## ScGe2SbS5, sheet, -2% uniaxial strain along a shortest lattice vector
DFT-PBE results
mean distance to the nearest neighbour: 2.550 Å
height between the outermost atoms: 12.52 Å
shortest distance from Ge to its first shell of neighbours: 2.524 Å
longest distance from Ge to its first shell of neighbours: 2.932 Å
transverse strain in the plane: 2.143 %

## β-GeBr<sub>4</sub>, at 3 GPa
MACE-MPA-0+D3(BJ) (machine-learned potential) results
volume: 29.4 Å³ per atom
experiment: GeBr4 (P21/c) at ambient pressure: volume = 34.68 Å³/atom (93 K, diffraction)

## tetragonal Al<sub>3</sub>InAs<sub>4</sub> in P-4m2, #115
DFT (LDA) results
lowest optical phonon at the zone centre (negative if imaginary): 57.40 cm⁻¹

## Zr3Nb2O10 in C2/m, -0.8% uniaxial strain along [100]
MACE-MPA-0 (machine-learned potential) results
volume: 11.1 Å³ per atom

## orthorhombic Si<sub>4</sub>CGe<sub>3</sub> in Amm2, #38, -0.8% uniaxial strain along [010]
GFN1-xTB (tight binding) results
volume: 19.6 Å³ per atom

## TaMoS2Se2 in P-6m2, +2.4% biaxial strain in the (0001) plane
DFT (LDA) results
calculated band gap: 0.00 eV

## rutile SnO<sub>2</sub>, +3% uniaxial strain along [001], other dimensions held
DFT-PBEsol results
calculated smallest direct gap: 0.510 eV
experiment: unstrained SnO2 (tetragonal, P42/mnm): band gap = 3.6 eV

## HfSnSi2O8 in I-4m2, +2% biaxial strain in the (110) plane
MACE-MPA-0 (machine-learned potential) results
energy relative to the unstrained cell: 8.338 meV/atom
mean in-plane stress, positive in tension: 6.013 GPa

## rhombohedral ZnMgSe<sub>2</sub> in R-3m, #166
DFT-PBE results
remark: without LO-TO splitting
top optical phonon: 259 cm⁻¹

## Bi$_2$FeAlO$_6$ in Pmm2, #25, +1% biaxial strain in the (001) plane
DFT (LDA) results
remark: not the ground state
net moment: 0.50 μB per atom

## trigonal MnFe<sub>2</sub> in P-3m1, #164
LDA (VWN) results
remark: not the ground state
calculated band gap: 0.00 eV

## Sm2NiSi4 in Cmcm
DFT-PBE results
lattice constant a: 3.848 Å
lattice constant b: 37.49 Å
lattice constant c: 3.820 Å

## α-NaAlO2 in R-3m, +0.5% uniaxial strain along [1-100]
PBE+D3 results
mean electron mass: 0.39 electron masses

## Pb2HgS2Te in P3m1
PBE+D3(BJ) results
volume: 30.2 Å³ per atom

## WCrO4 in Cmmm, +1% uniaxial strain along [001]
DFT-PBE results
volume: 10.8 Å³ per atom

## orthorhombic Mo<sub>3</sub>WS<sub>8</sub> in Imm2, #44, +1.6% biaxial strain in the (010) plane
PBE+D3(BJ) results
calculated band gap: 0.72 eV